delafossite AgAlO2 (R-3m) was studied in r²SCAN, where its lattice constant a equals 2.880 Å, its cell parameter along the c axis equals 18.39 Å, its calculated density equals 6.293 g/cm3, its mean nearest-neighbor separation equals 1.966 Å and its avg. distance from Al to its 6 NNs equals 1.917 Å. Experimentally, it has a = 2.89, c = 18.27 Å (3-layer polytype, powder).
Within r²SCAN, β-germanium nitride (P6₃/m, no. 176) is found to have a lattice constant a of 8.051 Å, a cell parameter along the c axis of 3.083 Å, a calculated density of 5.256 g/cm3, a mean nearest-neighbor separation of 1.836 Å and a minimum nearest-neighbour distance for Ge of 1.833 Å. As measured, it has a = 8.038, c = 3.074 Å (β). As measured, Ge3N4 (phase not stated) has a density of 5.2 g/cm³.
InAl5As6 (C222) was studied in r²SCAN, where its lattice constant a equals 5.745 Å, its unit-cell parameter b equals 17.23 Å, its cell parameter along the c axis equals 5.745 Å, its calculated density equals 4.085 g/cm3 and its mean nearest-neighbor separation equals 2.472 Å.
Within r²SCAN, NiAu₃ (P4/mmm, no. 123) is found to have a lattice constant a of 2.921 Å, a cell parameter along the c axis of 7.375 Å, a calculated density of 17.15 g/cm3, a mean nearest-neighbor separation of 2.701 Å and a minimum nearest-neighbour distance for Au of 2.630 Å.
Ta₂PtPd (Cmmm, no. 65) was studied in r²SCAN, where its lattice constant a equals 5.614 Å, its unit-cell parameter b equals 8.195 Å, its cell parameter along the c axis equals 2.797 Å, its calculated density equals 17.12 g/cm3, its mean nearest-neighbor separation equals 2.797 Å and its d_min(Pt–first shell) equals 2.797 Å.
YScAu₂Ge₂ (P3m1, no. 156) (under biaxial strain of +1.6% in the (0001) plane) was studied in r²SCAN, where its lattice constant a equals 4.444 Å, its cell parameter along the c axis equals 7.065 Å, its calculated density equals 9.249 g/cm3, its mean nearest-neighbor separation equals 2.740 Å, its d_min(Sc–first shell) equals 2.883 Å and its maximum distance from Sc to its first-shell neighbors equals 3.540 Å.
Within r²SCAN, La2Rh3Ge (R-3m) is found to have a lattice constant a of 5.729 Å, a cell parameter along the c axis of 12.01 Å, a calculated density of 9.616 g/cm3 and a mean nearest-neighbor separation of 2.709 Å.
Within HSE06, MgHg₂ZnS₄ (I-42m, no. 121) is found to have a lattice constant a of 5.740 Å, a cell parameter along the c axis of 11.41 Å, a calculated density of 5.469 g/cm3, a mean nearest-neighbor separation of 2.423 Å and an avg. distance from S to its 4 NNs of 2.483 Å.
MgCdS₂ (R3m, no. 160) (under biaxial strain of +0.75% in the (0001) plane) was studied in r²SCAN, where its lattice constant a equals 4.111 Å, its cell parameter along the c axis equals 19.84 Å, its calculated density equals 3.446 g/cm3, its mean nearest-neighbor separation equals 2.476 Å, its d_min(Mg–first shell) equals 2.444 Å and its maximum distance from Mg to its first-shell neighbors equals 2.480 Å.
Within r²SCAN+D3(BJ), InGaSb₂Se₂ (Pm, no. 6) is found to have a lattice constant a of 6.559 Å, a unit-cell parameter b of 3.977 Å, a cell parameter along the c axis of 7.549 Å, a calculated density of 5.174 g/cm3, a mean nearest-neighbor separation of 2.578 Å and an avg. distance from In to its 4 NNs of 2.679 Å.
Within HSE06+D3, B₂BrI₅ (Pm, no. 6) (external pressure of 2 GPa) is found to have a lattice constant a of 6.651 Å, a unit-cell parameter b of 6.829 Å, a cell parameter along the c axis of 6.685 Å, a calculated density of 4.634 g/cm3, a mean nearest-neighbor separation of 2.048 Å and a d_min(Br–first shell) of 1.891 Å.
Within r²SCAN, LaBiAl₂O₆ (R3, no. 146) (under biaxial strain of +3% in the (0001) plane) is found to have a lattice constant a of 5.532 Å, a cell parameter along the c axis of 13.00 Å, a calculated density of 7.199 g/cm3, a mean nearest-neighbor separation of 2.029 Å, a d_min(Al–first shell) of 1.905 Å and a maximum distance from Al to its first-shell neighbors of 1.986 Å.